Simulation summary

Ni₃Au₄ (No. 139) was studied in r2SCAN meta-GGA (remark: the magnetic order is undecided), where its max. atomic moment equals 0.74 Bohr magnetons, its μ_0M_s equals 0.13 T, its modulus of the electron spin polarization P(EF) equals 23 % and its lowest energy among non-FM spin configurations, referenced to FM equals 1 meV per magnetic atom.
Experiment gives CrVO4 (CrVO4 type, Cmcm) an ordered moment of 2.1 μB (for Cr, neutron diffraction). alpha-MnMoO4-type CrVO4 (C2/m) was studied in r2SCAN meta-GGA, where its max. atomic moment equals 2.29 Bohr magnetons, its μ_0M_s equals 0.00 T and its lowest energy among non-FM spin configurations, referenced to FM equals -8 meV per magnetic atom.
Within r2SCAN+rVV10, ZnCr2Te4 (Fd-3m) is found to have a max. atomic moment of 3.11 Bohr magnetons, a μ_0M_s of 0.38 T, a modulus of the electron spin polarization P(EF) of 63 % and a lowest energy among non-FM spin configurations, referenced to FM of 10 meV per magnetic atom.
Within r2SCAN meta-GGA, YbSe₂ (No. 129) is found to have a max. atomic moment of 0.53 Bohr magnetons, a μ_0M_s of 0.11 T, a modulus of the electron spin polarization P(EF) of 88 % and a lowest energy among non-FM spin configurations, referenced to FM of 14 meV per magnetic atom.
Experimentally, NdTiGe (P4/nmm) has an ordered moment of 2.48 μB (for Nd, at 2 K, by neutron diffraction, on a powder). Within r2SCAN meta-GGA, NdTiGe (P4/nmm) (remark: 4f moments left out; the magnetic order is undecided) is found to have a max. atomic moment of 0.79 Bohr magnetons, a μ_0M_s of 0.28 T, a modulus of the electron spin polarization P(EF) of 21 % and a lowest energy among non-FM spin configurations, referenced to FM of 0.0 meV per magnetic atom.
MnTi2O4 (Fd-3m) was studied in r2SCAN meta-GGA, where its max. atomic moment equals 3.87 Bohr magnetons, its μ_0M_s equals 0.45 T and its lowest energy among non-FM spin configurations, referenced to FM equals 13 meV per magnetic atom.
Measurements on BaFeO3 (cubic perovskite, Pm-3m) find a saturation moment per atom of 0.7 μB (powder, in a saturating field, magnetisation). Within r2SCAN meta-GGA, 6H-BaFeO3 (P63/mmc) is found to have a max. atomic moment of 3.65 Bohr magnetons, a μ_0M_s of 0.62 T, a modulus of the electron spin polarization P(EF) of 100 % and a lowest energy among non-FM spin configurations, referenced to FM of 7 meV per magnetic atom.
Fe₈Co₂Si (No. 12) was studied in r2SCAN meta-GGA, where its max. atomic moment equals 2.83 Bohr magnetons, its μ_0M_s equals 2.23 T, its modulus of the electron spin polarization P(EF) equals 22 % and its lowest energy among non-FM spin configurations, referenced to FM equals 72 meV per magnetic atom.
Within r2SCAN+rVV10, Ag₂PbF₈ (No. 12) is found to have a max. atomic moment of 0.55 Bohr magnetons, a μ_0M_s of 0.00 T and a lowest energy among non-FM spin configurations, referenced to FM of -5 meV per magnetic atom.
Within r2SCAN meta-GGA, CaRuO₄ (No. 2) is found to have a max. atomic moment of 0.80 Bohr magnetons, a μ_0M_s of 0.00 T and a lowest energy among non-FM spin configurations, referenced to FM of -17 meV per magnetic atom.
Within r2SCAN meta-GGA, La2ZnMnO6 (R-3) is found to have a max. atomic moment of 2.50 Bohr magnetons, a μ_0M_s of 0.00 T and a lowest energy among non-FM spin configurations, referenced to FM of -4 meV per magnetic atom.
Within r2SCAN meta-GGA, Sc₇Cu₂Te₂ (No. 44) (remark: the magnetic order is undecided) is found to have a max. atomic moment of 0.19 Bohr magnetons, a μ_0M_s of 0.09 T, a modulus of the electron spin polarization P(EF) of 19 % and a lowest energy among non-FM spin configurations, referenced to FM of 2 meV per magnetic atom.
In the lab, Ca2CoTeO6 (P21/c) shows an ordered moment of 2.37 μB (for Co, 2.2 K, neutron powder diffraction). double perovskite Ca₂CoTeO₆ was studied in r2SCAN+U, where its max. atomic moment equals 2.62 Bohr magnetons, its μ_0M_s equals 0.00 T and its lowest energy among non-FM spin configurations, referenced to FM equals -7 meV per magnetic atom.
Within HSE06 hybrid DFT, LuMoO₄ (No. 15) is found to have a max. atomic moment of 0.46 Bohr magnetons, a μ_0M_s of 0.00 T and a lowest energy among non-FM spin configurations, referenced to FM of -4 meV per magnetic atom.
Measurements on Lu2NiMnO6 (P21/c) find a saturation moment per atom of 0.52 μB (2.5 K, magnetometry). Within r2SCAN+U, Lu2NiMnO6 (P21/c) is found to have a max. atomic moment of 2.70 Bohr magnetons, a μ_0M_s of 0.55 T and a lowest energy among non-FM spin configurations, referenced to FM of 9 meV per magnetic atom.
TiFeNi6 (P4/mmm) was studied in r2SCAN meta-GGA, where its max. atomic moment equals 3.30 Bohr magnetons, its μ_0M_s equals 0.69 T, its modulus of the electron spin polarization P(EF) equals 69 % and its lowest energy among non-FM spin configurations, referenced to FM equals 109 meV per magnetic atom.